First-principles data

When zinc-blende aluminum phosphide in F-43m, cubic ((110)-plane biaxial strain: +1.6%, cell clamped out of plane) is calculated with DFT-PBE (remark: without LO-TO splitting), the top optical phonon is 413 cm-1. Measurements on unstrained AlP (zincblende, F-43m) find a zone-centre TO phonon of 439.4 cm⁻¹ (single crystal).
When cubic Sr₃AsBi in Pm-3m, cubic (under 1.5 GPa pressure) is calculated with DFT-r2SCAN, the lattice constant a is 5.766 Å, the density is 4.737 g/cm³, the mean distance to the nearest neighbour is 3.122 Å, the shortest distance from Sr to its first shell of neighbours is 2.883 Å, the longest distance from Sr to its first shell of neighbours is 2.883 Å and the change in volume is -4.339 %.
When β-quartz silica (uniaxially strained by +1.5% along [1-100]) is calculated with DFT-r2SCAN, the calculated band gap is 6.26 eV. In the lab, unstrained SiO2 (phase not stated) shows a band gap of 9.0 eV (indirect).
We ran PET-OMAD-S (machine-learned potential) on Ba2YNbO6 in Fm-3m (-1% biaxial strain in the (111) plane) and found that its volume is 14.7 Å³/atom. In the lab, unstrained Ba2YNbO6 (Fm-3m) shows a volume of 14.99 Å³/atom (diffraction).
When Ta2S5 in I4/mmm is calculated with DFT-r2SCAN, the calculated band gap is 0.00 eV.
When tetragonal GeSi₁₁ in P-4m2, tetragonal (+3.6% (001) biaxial strain) is calculated with DFT-PBE (remark: doubtful: the gap is so narrow that the bands may be crossed or inverted), the calculated smallest direct gap is 0.121 eV.
When monoclinic Mn₂SiWO₇ in Cm, monoclinic is calculated with SCAN, the net moment is 0.91 μB/atom.
When hexagonal AuInTe₂ in P-6m2, hexagonal (under 1 GPa pressure) is calculated with MACE-MPA-0 (machine-learned potential), the volume is 36.0 Å³/atom.
When monoclinic YSc₂AlN₄ in Cm, monoclinic ((100)-plane biaxial strain: +1.5%, cell clamped out of plane) is calculated with DFT (LDA), the mean electron mass is 0.27 m_e.
When tetragonal TaVO₅ in I4mm, tetragonal is calculated with RPBE (remark: doubtful: it includes the strain energy of another functional's geometry), the energy of formation is -2.29 eV/atom.
When rhombohedral Si₇C₆Ge in R3m, rhombohedral is calculated with rev-vdW-DF2, the volume is 12.0 Å³/atom.
We ran WC on monoclinic RhCo₂ in C2/m, monoclinic and found that its net moment is 1.34 μB/atom.
When MgCd2HgS4 in P1 (P1 order with 56% unlike pairs) is calculated with PBE+D3(BJ) (remark: doubtful: it includes the strain energy of another functional's geometry), the energy of formation is -0.79 eV/atom.
We ran DFT-r2SCAN on Si11GeN16 in P1 (+1% uniaxial strain along [001]) and found that its volume is 10.6 Å³/atom.
When Ca3PCl3 in Pm-3m is calculated with AM05, the calculated band gap is 1.77 eV.
When tetragonal hafnium titanate in I-4m2, tetragonal is calculated with HSEsol, the calculated smallest direct gap is 4.107 eV.
When orthorhombic Ba₂InNiO₅ in Fmmm, orthorhombic is calculated with PBE+U, the volume is 16.0 Å³/atom.
When tetragonal MgCu₄S₅ in I-4, tetragonal is calculated with DFT-PBEsol, the energy of formation is -0.41 eV/atom.
We ran DFT-PBEsol on a nanosheet of HfZr₂Se₆ and found that its ionization energy is 5.50 eV.
We ran DFT-PBEsol on trigonal TiMoS₃Te in P3m1, trigonal (at the lattice parameters of ZrMoS₃Te) and found that its density of states within about 0.2 eV of the Fermi level is 0.560 states/eV per atom.
When hexagonal MoSSe in P-6m2, hexagonal (under 3 GPa pressure) is calculated with PET-OMAD-S+D3(BJ) (machine-learned potential) (remark: without LO-TO splitting), the top optical phonon is 460 cm-1. As measured, MoSSe (Janus 2H-type monolayer, P3m1) has a highest zone-centre phonon of 441 cm⁻¹ (monolayer, 298 K, Raman).
We ran AM05+U on monoclinic CuGaSSe in Cc, monoclinic (-2.4% (100) biaxial strain) and found that its hole mass (harmonic mean over directions) is 0.307 m_e, its energy relative to the unstrained cell is 10.84 meV/atom and its mean in-plane stress, positive in tension is -3.663 GPa.
When NbRu2Al in Fm-3m (at 4.5 GPa) is calculated with DFT-PBEsol, the calculated band gap is 0.00 eV.
When trigonal GaScN₂ in P3m1, trigonal is calculated with DFT-HSE06, the calculated band gap is 3.34 eV.
We ran DFT-PBEsol on 6H-silicon carbide (uniaxially strained by +3% along [0001]) and found that its calculated band gap is 1.77 eV. Measurements on unstrained SiC (6H, P63mc) find a band gap of 3.02 eV (298 K).
We ran PET-OMAD-S (machine-learned potential) on monoclinic SnSi₆C₃ in Cm, monoclinic and found that its bulk modulus is 125 GPa.
When monoclinic Si₃C₂ in Cm, monoclinic (uniaxially strained by -0.8% along [010]) is calculated with DFT-PBE, the volume is 11.9 Å³/atom.
We ran PBE0 on tetragonal KLiH₂S₂ in P-4m2, tetragonal (under 12 GPa pressure) and found that its calculated smallest direct gap is 4.108 eV.
When InGa3TeSe3 in P3m1 (-0.8% biaxial strain in the (0001) plane) is calculated with PET-OMAD-S+D3(BJ) (machine-learned potential), the energy relative to the unstrained cell is 1.026 meV/atom and the mean in-plane stress, positive in tension is -0.814 GPa.
We ran PET-OMat-S (machine-learned potential) on tetragonal CdZnTe₂ in P-4m2, tetragonal (+1.2% (110) biaxial strain) and found that its lowest optical phonon at the zone centre (negative if imaginary) is 44.59 cm⁻¹.
We ran DFT-r2SCAN on L12 Ni₃Pd in Pm-3m, cubic (remark: doubtful) and found that its density of states within about 0.2 eV of the Fermi level is 1.352 states/eV per atom and its mean Fermi velocity is 2.563 10⁵ m/s.
When orthorhombic Ag₅NiSn₂ in Pmm2, orthorhombic is calculated with DFT (LDA), the volume is 16.6 Å³/atom.